Simulation summary

Q: What does HSE06 give for Sn$_5$CdS$_6$ (space group Pm)?
A: The calculated band gap is 1.1 eV.

Q: What does PBEsol give for rutile GeO2 (space group P42/mnm)?
A: The formation energy is -1.8 eV per atom.
Experiment gives it a formation enthalpy of -580.1 kJ/mol (298.15 K).

Task: estimate the SevenNet-l3i5+D3(BJ) (machine-learned potential) result for GaLiO$_2$ (space group P4/mmm) (-0.8% [001] uniaxial strain) (remark: without LO-TO splitting).
Answer: highest zone-center phonon frequency 666 cm⁻¹

Q: What does r2SCAN give for LuYSi$_2$O$_7$ (space group C2/m) ((100) in-plane biaxial strain of -0.5%)?
A: The volume is 13 Å³ per atom.